First-principles data

r²SCAN+rVV10 gives ZrCu₂Tl₂S₄ (#12) an E_f of -0.91 eV atom⁻¹.
r2SCAN meta-GGA predicts that V₂CuTe₄ (#6) has an E_f of -0.43 eV atom⁻¹.
r2SCAN meta-GGA gives Pr₂N (#164) an E_f of -0.96 eV atom⁻¹.
r²SCAN+rVV10 gives Al₂Na₂Te₃S (#5) an E_f of -0.95 eV atom⁻¹.
r²SCAN+rVV10 predicts that Ta₄MnS₈ (#194) has an E_f of -1.28 eV atom⁻¹.
r²SCAN+U+rVV10 gives ilmenite SnTiO₃ an E_f of -2.55 eV atom⁻¹.
r2SCAN meta-GGA gives SnTi₃O₈ (#65) an E_f of -2.93 eV atom⁻¹.
optB86b-vdW gives NOCl (#14) an E_f of -0.14 eV atom⁻¹.
r²SCAN+rVV10 gives GaInZnTe₄ (#82) an E_f of -0.46 eV atom⁻¹.
r²SCAN+rVV10 predicts that ZnCu₂SiTe₂S₂ (#5) has an E_f of -0.40 eV atom⁻¹.
r2SCAN meta-GGA predicts that PdMn₅S₈ (#216) has an E_f of -0.84 eV atom⁻¹.
r2SCAN meta-GGA gives Pt₃Sr₇ (#186) an E_f of -0.64 eV atom⁻¹.
r²SCAN+rVV10 predicts that SnBaLi₂Te₄ (#121) has an E_f of -1.06 eV atom⁻¹.
r²SCAN+U gives Gd3CuO6 (Cmmm) an E_f of -2.98 eV atom⁻¹.
r²SCAN+rVV10 gives PtScGe (#62) an E_f of -1.15 eV atom⁻¹.
r2SCAN meta-GGA predicts that TcSc₃ (#194) has an E_f of -0.04 eV atom⁻¹.
r2SCAN meta-GGA predicts that Mg6Al7 (R-3m) has an E_f of -0.01 eV atom⁻¹.
DFT-LDA predicts that CrHfSi (#62) has an E_f of -0.63 eV atom⁻¹.
r2SCAN meta-GGA gives Sr2N (R-3m) an E_f of -0.68 eV atom⁻¹.
r2SCAN meta-GGA predicts that SrGeO3 (P-1) has an E_f of -2.52 eV atom⁻¹.
HSEsol predicts that CuIn3Sb2Te2 (P-4m2) has an E_f of -0.29 eV atom⁻¹.
r2SCAN meta-GGA predicts that Mn₃Nd₂Sb₄S₁₂ (#2) has an E_f of -1.03 eV atom⁻¹.
r2SCAN meta-GGA gives Sc₄GeS₃ (#139) an E_f of -1.86 eV atom⁻¹.
r2SCAN meta-GGA gives ThTaN3 (Pnma) an E_f of -1.71 eV atom⁻¹.
r²SCANh predicts that Ga₂BaGeS₆ (#1) has an E_f of -1.14 eV atom⁻¹.
r²SCAN+rVV10 predicts that Zn₃Sb₂O₈ (#14) has an E_f of -1.50 eV atom⁻¹.
r²SCAN+rVV10 gives HgCu₂SiTe₃S (#8) an E_f of -0.20 eV atom⁻¹.
r2SCAN meta-GGA gives Mo₄AlS₈ (#216) an E_f of -1.00 eV atom⁻¹.
r2SCAN meta-GGA gives pyrochlore Sn₂Nd₂O₇ an E_f of -2.79 eV atom⁻¹. Experiment gives it a formation enthalpy of -3061 kJ/mol (drop solution calorimetry with the oxides' enthalpies).
r2SCAN meta-GGA predicts that GaLiTeS (#24) has an E_f of -0.93 eV atom⁻¹.
r2SCAN meta-GGA gives AlMg₂AgTe₄ (#82) an E_f of -0.74 eV atom⁻¹.
r²SCAN+rVV10 predicts that HoAu3Al7 (R-3c) has an E_f of -0.55 eV atom⁻¹.